Computed values

Compound, Symmetry, System, Functional, Remark, Result, experiment
chalcopyrite silver selenogallate, -, neutral vacant Se site (Va_Se), r2SCAN, -, energy of a vacancy of the most electronegative element 2.54 eV; change of the net moment by a vacancy 0.00 μB, -
YFe8Al4, I4/mmm, -, r2SCAN, -, shear modulus 64 GPa; Young's modulus 164 GPa, -
Ba2CdTe3, Pnma, -, r2SCAN+rVV10, -, energy of formation -1.6 eV per atom, -
monoclinic tetraboron carbide (B4C), Cm, (11-1) facet, r2SCAN+rVV10, may be polar, surface energy 3.8 J/m², -
monoclinic Sr2CoGe2O7, C2/c, -, r2SCAN+U, -, largest atomic moment 2.49 μB; magnetisation 0.00 T; lead of parallel spins over the best other order -3 meV per magnetic atom, "Sr2CoGe2O7 (P-421m): ordered moment 2.81 μB (for Co, 2.5 K, neutron powder diffraction), saturation moment per atom 0.275 μB (in a saturating field, along c, 1.4 K, pulsed-field magnetization)"
Os3Rh, P-6m2, -, PBEsol+DMFT at 600 K with a fixed double counting, -, "magnetic ions' share of the states at the poorer edge of the gap by DMFT, taken as 0 if there is no gap or a wide band sets it 0.00 %", -
trigonal Co5Al6, P-3m1, -, derived from r2SCAN and from the RPA on formation and cohesion (on r2SCAN's orbitals), -, excess of the RPA's formation energy over the functional's 0.005 eV per atom, -
tetragonal CuAl3P2Se2, P-4m2, -, HSE06, -, computed band gap 1.9 eV, -
cubic Y3Ni6Al2, Im-3m, -, r2SCAN, -, net moment 0.0 μB per atom, -
hexagonal Mn4SnSb3, P-6m2, -, r2SCAN, -, energy of formation -0.2 eV per atom, -
monoclinic Th3B2C3, P2/m, -, the RPA on the volume (on r2SCAN's orbitals), -, volume by the RPA 15.96 Å³ per atom, -
hexagonal GST147, -, -, HSE06, -, computed least direct gap 0.25 eV; computed band gap with spin-orbit coupling 0.06 eV, "GeSb4Te7 (amorphous): optical gap 0.5 eV (film, optical transmission)"